Comparing methods with experiment: volume

Sb2S6O21 (P-1)
- expt.: 13.51 Å³/atom (diffraction)
- calculated, r2SCAN+rVV10: 13.19 Å³/atom
- calculated, HSE06+D3: 13.36 Å³/atom

HgC12N6H8Br2 (P-1)
- expt.: 12.92 Å³/atom (298 K, diffraction)
- calculated, r2SCAN+rVV10: 12.16 Å³/atom

C9H10Cl2CuN2 (P-1)
- expt.: 12.22 Å³/atom (298 K, diffraction)
- calculated, r2SCAN+rVV10: 10.97 Å³/atom

Co2TlS2 (I4/mmm)
- expt.: 18.13 Å³/atom (diffraction)
- calculated, rev-vdW-DF2: 17.53 Å³/atom
- calculated, PET-OMat-S (machine-learned potential): 18.16 Å³/atom
- calculated, DFT-PBEsol: 16.88 Å³/atom
- calculated, DFT (LDA): 16.51 Å³/atom

Pt7Zn12 (Pbam)
- expt.: 14.51 Å³/atom (diffraction)
- calculated, DFT-r2SCAN: 14.63 Å³/atom

RbEuAsS3 (P21/c)
- expt.: 26.42 Å³/atom (100 K, diffraction)
- calculated, r2SCAN+rVV10: 26.17 Å³/atom

LaPd2Ga3 (P6/mmm)
- expt.: 18.29 Å³/atom (diffraction)
- calculated, DFT-HSE06: 18.43 Å³/atom
- calculated, DFT-PBE: 18.86 Å³/atom
- calculated, CHGNet 0.3.0 (machine-learned potential): 18.9 Å³/atom
- calculated, DFT-r2SCAN: 18.33 Å³/atom
- calculated, DFT-PBEsol: 17.92 Å³/atom

ZnC5PO3NH6Cl2 (P21/c)
- expt.: 12.99 Å³/atom (110 K, diffraction)
- calculated, r2SCAN+D4: 12.8 Å³/atom